{"formula": "B2 HfRu", "sg": "Pm-3m", "xc": "PBE", "heat of formation [eV/atom]": -0.8, "measured": "formation enthalpy = -183.6 kJ/mol (calorimetry)"}